Calculated properties

compound	space group	case	experiment	theory	remark	result
ZrSSe	-	isolated sheet	-	LAK	-	E_vac − E_VBM 6.18 eV
MnS	P63/mmc	-	MnS (F-43m): volume = 21.95 Å³/atom (diffraction)	revPBE	not the ground state; doubtful: it relaxed to a cell whose proportions differ from the given one's by over 8%	atomic volume 17.4 A^3/atom
rhombohedral ScAlO3 (scandium orthoaluminate)	R32	in the unit cell of InAlO3	-	DFT (PBEsol)	-	hole effective mass (harmonic mean over directions) 1.118 m_0
cubic KCuH3	Pm-3m	in the unit cell of KCrH3	-	DFT-LDA	doubtful	DOS within ~0.2 eV of EF 0.141 states/eV per atom
monoclinic ZrTa2N3	C2/m	under uniaxial strain of +0.75% in the [001] direction	-	DFT (PBE)	-	atomic volume 11.2 A^3/atom
orthorhombic InAlPSb	Pmm2	+2% (001) biaxial strain	-	DFT (PBE)	-	lattice parameter a 4.331 Å; lattice parameter b 4.401 Å; unit-cell parameter c 5.947 Å; density 4.314 g cm⁻³; average nearest-neighbor distance ⟨dNN⟩ 2.567 Å; distance from antimony to the closest atom in its first coordination shell 2.671 Å
monoclinic VOF3 (vanadyl trifluoride)	P2_1/c	+1.5% (010) biaxial strain	unstrained VOF3 (P21/c): volume = 13.02 Å³/atom (183 K, diffraction)	PBE+D3(BJ)	-	atomic volume 14.2 A^3/atom
SnO2	P42/nmc	-	SnO2 (P42/mnm): highest zone-centre phonon = 781 cm⁻¹ (Raman)	PET-MAD-S 1.6+D3(BJ) (machine-learned potential)	without LO-TO splitting	highest optical phonon frequency at Γ 747 cm⁻¹
rhombohedral Hf3Nb2C5	R-3m	at a pressure of 10 GPa	-	r2SCAN meta-GGA	-	lattice parameter a 3.194 Å; unit-cell parameter c 39.19 Å; density 11.24 g cm⁻³; average nearest-neighbor distance ⟨dNN⟩ 2.251 Å; distance from carbon to the closest atom in its first coordination shell 2.236 Å; maximum first-shell bond length around carbon 2.281 Å
tetragonal strontium magnesium tungstate	-	-	optical gap = 3.6 eV (onset of absorption, approximate)	HSE06@PBE	-	computed minimum direct band gap 4.765 eV
rhombohedral CaFe2HfO6	R32	at a pressure of 6 GPa	-	DFT (PBEsol)	-	DOS within ~0.2 eV of EF 0.579 states/eV per atom; spin polarization near EF -91.34 %; highest spin magnetic moment among all atomic sites 0.871 μB
rhombohedral NaAsF6 (sodium hexafluoroarsenate(V))	R-3	-	a = 5.336, c = 13.979 Å (powder XRD)	DFT (PBE)	doubtful	lattice parameter a 5.418 Å